When tin at the indium position in Zr₂InC MAX phase (1 out of 8) is calculated with PBEsol, the cell length a is 3.333 Å, the lattice parameter c is 14.88 Å, the ⟨dNN⟩ (dopant site, 12-fold coordination) is 3.237 Å and the ΔV_atom/V_atom is -0.154 %.

We ran LDA on tin at the titanium position in tausonite (SrTiO₃) (1 out of 8) and found that its cell length a is 3.876 Å, its ⟨dNN⟩ (dopant site, 6-fold coordination) is 1.994 Å and its ΔV_atom/V_atom is 1.672 %.

We ran PBE+D3(BJ) on indium at the tantalum position in WTaS₂Se₂ (P-6m2) (1 out of 4) and found that its cell length a is 3.330 Å, its lattice parameter c is 12.33 Å, its ⟨dNN⟩ (dopant site, 6-fold coordination) is 2.593 Å and its ΔV_atom/V_atom is 2.359 %.

We ran PBEsol on hcp Pb and found that its cell length a is 3.439 Å, its lattice parameter c is 5.832 Å, its crystal density is 11.52 g/cc, its average nearest-neighbor distance is 3.439 Å and its shortest interatomic distance is 3.439 Å. Measurements on it find a = 3.48, c = 5.59 Å (diffraction). Measurements on Pb (Fm-3m) find a density of 11.34 g/cm³ (cast).